## Ag8Ga in I4/mmm
HSE06 hybrid DFT results
remark: doubtful: it includes the strain energy of another functional's geometry
energy of formation: -0.01 eV per atom

## BaMg3La2 in P4/mmm, point defect O_{i}^{×}, 24-atom cell, from the pure elements
optB88-vdW results
remark: doubtful: it includes the strain energy of another functional's geometry
defect formation energy: -5.52 eV

## IrRh2 (001) surface in I41/amd, 22.8 Å film
HSE06 hybrid DFT results
remark: doubtful: it includes the strain energy of another functional's geometry
surface energy: 3.16 J/m²

## CaCu6Sb4 in P3, neutral Cu vacancy (7-fold site), 33-atom cell, from the pure elements
PET-OMat-S (machine-learned potential) results
defect formation energy: 0.07 eV

## GaAl3P3As, film, in (11-20) orientation,, about 10 Å thick (on the ordered crystal's own axes), with Sb for the outermost As
DFT (PBEsol) results
computed band gap: 1.49 eV

## Ba4CaTe5, (11-20) film, about 10 Å thick ({110} on the underlying cubic axes), with Pb for the outermost Ba
MS-PBEl results
electron affinity: 4.08 eV

## Pd13Au3 in Amm2, point defect Ni_{Pd} (site 1 of 7), 1 in 26
BEEF-vdW results
remark: doubtful
spin polarisation near the Fermi level: -21.73 %
net spin moment of the cell: 7.518 μB

## Mg2GeO4 in Pbam
MACE-MPA-0 (machine-learned potential) results
volume: 10.1 Å³ per atom
experiment: Mg2GeO4 (Fd-3m): volume = 10.01 Å³/atom (diffraction)

## Mo2SSe2Te in Cm, isolated sheet, 2 layers
rVV10 results
remark: doubtful
ionization potential: 5.32 eV

## Pb5SnTe6 (010) surface in C2/m, 13.6 Å film
WC results
ionization potential: 4.43 eV

## Ga2SeS in P2/m, isolated sheet, 1 layer
rVV10 results
electron affinity: 4.37 eV

## CdZn2Te3 in C2221, point defect Hg_{Zn} (site 2 of 2), 1 in 8
r²SCAN0 results
computed widest gap near the Fermi level: 2.649 eV
computed gap between filled and empty levels: 2.649 eV

## Ba2Au3Zn4Al in P-4m2, neutral Zn vacancy (site 2 of 3), 40-atom cell
MS-PBEl results
density of states within about 0.4 eV of the Fermi level: 0.483 states/eV per atom

## Mn3Co5Ni2 in P4/mmm, (110) surface, 6.9 Å film
DFT (PBEsol) results
remark: not the ground state
density of states within about 0.2 eV of the Fermi level: 1.226 states/eV per atom
spin polarisation near the Fermi level: -36.08 %
largest spin moment on one atom: 3.824 μB

## GaAl4N5 (100) surface in I-4, 7.0 Å film
PBEsol+D3(BJ) results
electron affinity: 5.21 eV

## Cd6SSe4Te in C2
PET-MAD-S 1.6 (machine-learned potential) results
bulk modulus: 47 GPa

## AgCu2Al4 (0001) surface in R-3m, 15.3 Å film
HSE06 hybrid DFT results
remark: doubtful: it includes the strain energy of another functional's geometry
surface energy: 0.75 J/m²

## ZnInPO in Pmc21
DFT (PBEsol) results
energy of formation: -0.73 eV per atom

## HgZn4S4Se in R3m, Ga substituting for Hg, 1 in 4
DFT (PBEsol) results
remark: doubtful: the moment doesn't fit the electron count, so bands are partly filled on this k-mesh
net spin moment of the cell: 0.754 μB
largest spin moment on one atom: 0.117 μB

## MgScNi, film, in (001) orientation,, about 8 Å thick (on the ordered crystal's own axes)
DFT-LDA results
work function: 3.81 eV

## CrWN2 in Cm, point defect Mo_{W}, 1 in 8
MACE-MPA-0 (machine-learned potential) results
substitution energy: -0.17 eV

## Ba2Ag3In6 in P31m, point defect In_{Ba}^{×}, 33-atom cell
DFT (PBEsol) results
density of states within about 0.4 eV of the Fermi level: 0.492 states/eV per atom

## Y2PdGa (110) surface in P4/mmm, 4.9 Å film
N12 results
remark: doubtful
density of states within about 0.2 eV of the Fermi level: 1.241 states/eV per atom

## Mn5Co2 (001) surface in C2/c, 12.4 Å film
DFT (PBEsol) results
remark: doubtful
density of states within about 0.2 eV of the Fermi level: 1.215 states/eV per atom
spin polarisation near the Fermi level: -4.16 %
largest spin moment on one atom: 3.101 μB